Computed values

PET-OMat-S (machine-learned potential) run on La2Zn5Al3 [P-4m2] finished: minimum optical phonon frequency ω_min at the Γ point (imaginary modes negative) = 51.04 cm⁻¹
HISS run on Anh-B (Mg14Si5O24), +2% (001) biaxial strain finished: calculated E_gap = 7.61 eV
PET-OMat-S (machine-learned potential) run on MnCu5 [Amm2] (remark: not the ground state) finished: formation enthalpy = 0.08 eV per atom
SCAN run on TiCrN [P4/nmm] finished: density of states N(E) averaged over approximately EF ± 0.2 eV = 0.574 states/eV per atom
HSE06+D3(BJ) run on C10H10Br4N2Pt [C2/m] finished: calculated smallest valence-to-conduction band gap at the same k-point = 1.807 eV
MEAM (force field) run on B19 TiPt [Pmma] finished: average volume per atom = 15.8 Å3/atom; vs observed: TiPt (Pm-3m): volume = 16.26 Å³/atom (diffraction)
HSE12 run on Fr2AgCl6 [Fm-3m], under an applied pressure of 6 GPa finished: calculated E_gap = 0.00 eV
GGA-PBEsol run on rutile titania (remark: doubtful) finished: low-frequency dielectric constant = 442.2; vs observed: static permittivity = 104 (rutile, ceramic, microwave frequency)
HISS+SOC run on Ru2Ge [P-62m] finished: calculated E_gap = 0.00 eV
AM05 run on Nb2Ta5 [R-3m] finished: density of states N(E) averaged over approximately EF ± 0.2 eV = 1.343 states/eV per atom
PET-OMat-S (machine-learned potential) run on Sc3HfAg4 [I4/mmm], 50% unlike-species pairs, I4/mmm ordering finished: shear modulus (VRH average) = 24.36 GPa, Young's modulus E in the Hill approximation = 66.70 GPa, highest phonon frequency at q = 0 for the cell used in the calculation = 199.7 cm⁻¹, energy relative to the ordered P4/mmm structure = 6.859 meV per atom, νH = 0.369, speed of sound (longitudinal, polycrystalline) = 3.918 km/s
r²SCAN+rVV10 run on MnMoS4Cl [P4/nmm] (remark: without LO-TO splitting) finished: highest phonon wavenumber at q = 0 (without LO–TO splitting) = 465 cm⁻¹
HSE06+D3 run on bromoform (CHBr3) [P63], under an applied pressure of 1.5 GPa finished: average volume per atom = 22.4 Å3/atom
GGA-PBEsol run on PbHg3STe3 [Pmm2] finished: ρ_calc = 7.351 g/cc, average nearest-neighbor distance ⟨dNN⟩ = 2.725 Å, lattice parameter along the a axis = 4.675 Å, b-axis lattice constant = 9.006 Å, c-axis length = 6.566 Å, mean bond length between the Pb site and its 4 nearest neighbours = 2.955 Å
TPSS run on BaPbNCl [Pmm2] finished: density of states N(E) averaged over approximately EF ± 0.2 eV = 0.276 states/eV per atom, average Fermi velocity = 3.827 10⁵ m/s
optB86b-vdW run on MgCdZnHgTe4 [Pmm2], -1% [010] uniaxial strain finished: calculated smallest valence-to-conduction band gap at the same k-point = 0.533 eV
r²SCAN run on SrBi2O6 [P-31m], under an applied pressure of 7.5 GPa finished: hole effective mass (harmonic mean over directions) = 3.311 m₀
HSE run on PtOF3 [C2/m], cell parameters taken from NiOF3 finished: calculated E_gap = 0.00 eV
GGA-PBEsol run on Ba2ZrS2Te2 [I4/mmm] (remark: without LO-TO splitting) finished: highest phonon wavenumber at q = 0 (without LO–TO splitting) = 336 cm⁻¹
PET-OMat-S (machine-learned potential) run on Ag3BiSe4 [Pc] finished: formation enthalpy = -0.06 eV per atom
GFN1-xTB (tight binding) run on CaTi2O4 [Cmcm] finished: density of states N(E) averaged over approximately EF ± 0.4 eV = 0.844 states/eV per atom
GGA-PBEsol run on CoPt7Ge4 [Pm], +3% (001) biaxial strain finished: density of states N(E) averaged over approximately EF ± 0.4 eV = 0.412 states/eV per atom, E_strain = 14.83 meV per atom, mean biaxial stress (tension positive) = 5.290 GPa
PBEsol+SOC run on chromium trichloride (CrCl3) [Pm-3m], cell parameters taken from MoCl3 finished: net magnetization = 0.75 Bohr magnetons per atom; vs observed: unstrained CrCl3 (rhombohedral low-temperature phase, R-3): saturation moment per atom = 0.75 μB (in a saturating field, 2 K, magnetization)
r²SCAN+D3(BJ) run on C5H5N3O [P-1], under an applied pressure of 4 GPa finished: calculated smallest valence-to-conduction band gap at the same k-point = 2.381 eV